Task: estimate the DFT (PBEsol) result for ordered Mg0.5Hg0.5Se0.5Te0.5 (R3m) (-3% uniaxial strain along [1-100]).
Answer: lowest optical-branch frequency at the BZ center (negative for an imaginary mode) 27.59 1/cm

Q: What does PBE+D3(BJ) give for MoSSe (P63mc) (+0.8% uniaxial strain along [1-100])?
A: The hole effective mass (harmonic mean over directions) is 0.779 m_e, the strain energy is 0.641 meV atom⁻¹ and the σ (uniaxial, tension positive) is 1.533 GPa.

Experiment gives NaInTe2 (I4/mcm) a volume of 31.53 Å³/atom (diffraction).
Task: estimate the DFT (PBE) result for the sodium indium telluride NaInTe2 (I4/mcm).
Answer: cell volume per atom 32.0 Å³ per atom

Task: estimate the DFT-LDA result for ordered W0.5Mo0.5S0.25Se1.75 (Pm) (remark: doubtful).
Answer: electron band mass 0.53 m_e

Task: estimate the r2SCAN meta-GGA result for Hf2SiN4 (Fd-3m) (+2% biaxial strain in the (111) plane).
Answer: lattice parameter along the a axis 8.707 Å, mass density 8.882 g/cc, mean nearest-neighbor separation 1.945 Å, shortest Hf–neighbor distance in the first coordination shell 2.196 Å, longest Hf bond length in the first coordination shell 2.200 Å and ε_⊥ (normal to the (111) plane) -1.166 %

Task: estimate the PET-OMat-S (machine-learned potential) result for ordered Ta0.5Nb0.5Ru (P4/mmm) (-3% biaxial strain in the (100) plane).
Answer: cell volume per atom 15.7 Å³ per atom

In experiments on unstrained TiO2 (tetragonal), the bulk modulus is 206 GPa (polycrystal, 293 K).
Q: What does DFT (PBEsol) give for titania (P42/mnm) (on the lattice of ZrO2)?
A: The bulk modulus B_0 is 50 GPa.

Q: What does DFT (PBE) give for the W-Mo-Cu-Al compound WMoCu3Al3 (Pmm2) (-1.6% uniaxial strain along [100])?
A: The density of states within about 0.2 eV of the Fermi energy is 0.523 states/eV per atom, the strain energy is 0.950 meV atom⁻¹ and the σ (uniaxial, tension positive) is -1.287 GPa.

Task: estimate the DFT-LDA result for lithium metathioborate (P3m1) (+2% uniaxial strain along [0001], other dimensions held).
Answer: mean nearest-neighbor separation 1.953 Å, shortest B–neighbor distance in the first coordination shell 1.757 Å and longest B bond length in the first coordination shell 1.757 Å

Task: estimate the MACE-MPA-0 (machine-learned potential) result for SnGeC3 (R3m).
Answer: C44 54.59 GPa, isotropic Poisson ratio (VRH) 0.352, hardness (Vickers, empirical estimate) 7.868 GPa, aggregate compressional wave velocity V_P 6.189 km s⁻¹, transverse sound velocity v_t of the polycrystalline aggregate 2.957 km s⁻¹ and Debye temperature from elastic constants 424.7 K

Task: estimate the DFT (PBE) result for the niobium tungsten oxide NbW3O8 (C222) (remark: doubtful: it includes the strain energy of another functional's geometry).
Answer: E_f -1.95 eV atom⁻¹

Q: What does Stillinger-Weber (force field) give for ordered Cd0.8Zn0.2S (Imm2)?
A: The cell volume per atom is 23.7 Å³ per atom.

Q: What does DFT (PBEsol) give for the Ta-Nb-Mo compound TaNbMo3 (R3m) (+3.6% uniaxial strain along [1-100])?
A: The calculated band gap E_g is 0.00 eV.

As measured, unstrained Zn3P2 (tetragonal, P42/nmc) has a band gap of 1.5 eV (direct).
Q: What does HSE06@PBE give for α-Zn3P2 (P42/nmc) (-3% uniaxial strain along [110])?
A: The calculated band gap E_g is 0.90 eV.

Q: What does SevenNet-l3i5 (machine-learned potential) give for the strontium hafnium phosphide SrHfP2 (R-3m) (at 0.5 GPa)?
A: The lowest optical-branch frequency at the BZ center (negative for an imaginary mode) is 80.36 1/cm.

Q: What does rev-vdW-DF2 give for ordered Sn0.2Ge0.8S0.2Te0.8 (R3m) (+2.4% biaxial strain in the (0001) plane, other dimensions held)?
A: The strain energy is 9.911 meV atom⁻¹ and the average in-plane normal stress (+ tensile, − compressive) is 2.400 GPa.